Simulation summary

wurtzite InSb | PBEsol (remark: without LO-TO splitting) | highest Γ-point phonon frequency: 174 cm^-1; vs experiment: InSb (F-43m): highest zone-centre phonon 184.8 cm⁻¹
Ge₃Zr₂TiO₉ (#38) | SevenNet-0 (machine-learned potential) (remark: without LO-TO splitting) | highest Γ-point phonon frequency: 780 cm^-1
In3Ga3WO12 (R3) | PET-MAD-S 1.6+D3(BJ) (machine-learned potential) (remark: without LO-TO splitting) | highest Γ-point phonon frequency: 891 cm^-1
wurtzite GaN (#186) | vdW-DF-C09 (remark: without LO-TO splitting) | highest Γ-point phonon frequency: 665 cm^-1; vs experiment: highest zone-centre phonon 692 cm⁻¹ (300 K, inelastic x-ray scattering)
wurtzite GaAs (#186) | LDA (remark: without LO-TO splitting) | highest Γ-point phonon frequency: 274 cm^-1; vs experiment: GaAs (P63mc): highest zone-centre phonon 267 cm⁻¹ (nanostructure, Raman scattering at room temperature)
anatase HfO2 (I41/amd) | LDA (remark: doubtful; without LO-TO splitting) | highest Γ-point phonon frequency: 676 cm^-1; vs experiment: HfO2 (P21/c): highest zone-centre phonon 773 cm⁻¹ (Raman scattering)
Sn₃Ge₁₃ (#156) | PET-OMat-S (machine-learned potential) (remark: without LO-TO splitting) | highest Γ-point phonon frequency: 263 cm^-1
NbHfCN (#123), +1.5% biaxial strain in the (001) plane | PBEsol (remark: without LO-TO splitting) | highest Γ-point phonon frequency: 620 cm^-1
HfTi₂CN₂ (#156) | PBEsol (remark: without LO-TO splitting) | highest Γ-point phonon frequency: 648 cm^-1
Cd₄AgRh (#139) | MACE-MPA-0 (machine-learned potential) (remark: without LO-TO splitting) | highest Γ-point phonon frequency: 184 cm^-1
Ge₃Sn (#164), +1.6% biaxial strain in the (0001) plane | GFN1-xTB (tight binding) (remark: without LO-TO splitting) | highest Γ-point phonon frequency: 238 cm^-1
GeSi₃ (#115), +1.2% biaxial strain in the (100) plane | PBEsol (remark: without LO-TO splitting) | highest Γ-point phonon frequency: 481 cm^-1; vs experiment: Si0.75Ge0.25 (diamond-type random alloy, Fd-3m): highest zone-centre phonon 502 cm⁻¹ (film, 300 K, Raman scattering)
SbB₃N₄ (#44) | GFN1-xTB (tight binding) (remark: without LO-TO splitting) | highest Γ-point phonon frequency: 1600 cm^-1
CsPbBr2I (P4/mmm), +0.8% biaxial strain in the (100) plane | PBE+D3 (remark: without LO-TO splitting) | highest Γ-point phonon frequency: 82 cm^-1
TlSe-type TlInS2 (I4/mcm) | LDA (remark: without LO-TO splitting) | highest Γ-point phonon frequency: 336 cm^-1
TaTiN2 (Imm2) | optB88-vdW (remark: without LO-TO splitting) | highest Γ-point phonon frequency: 595 cm^-1
KSrWNbO6 (F-43m) | PET-OMat-S (machine-learned potential) (remark: without LO-TO splitting) | highest Γ-point phonon frequency: 797 cm^-1
hexagonal close-packed Pd | PBEsol (remark: without LO-TO splitting) | highest Γ-point phonon frequency: 224 cm^-1
Hg₃S₂Se (#164) | MACE-MPA-0 (machine-learned potential) (remark: without LO-TO splitting) | highest Γ-point phonon frequency: 197 cm^-1
NbScO₄ (#65), +1.5% uniaxial strain along [100], other dimensions held | MACE-MPA-0 (machine-learned potential) (remark: without LO-TO splitting) | highest Γ-point phonon frequency: 721 cm^-1
NaFeN (P63mc), +1% biaxial strain in the (10-10) plane | PBE (remark: without LO-TO splitting) | highest Γ-point phonon frequency: 665 cm^-1
Ga₂PdLi (#225) | SevenNet-l3i5 (machine-learned potential) (remark: without LO-TO splitting) | highest Γ-point phonon frequency: 330 cm^-1
CdAg₂Mg (#225) | PBEsol (remark: without LO-TO splitting) | highest Γ-point phonon frequency: 216 cm^-1
Zn₂HgCdS₄ (#156), -1% biaxial strain in the (0001) plane | PBE (remark: without LO-TO splitting) | highest Γ-point phonon frequency: 323 cm^-1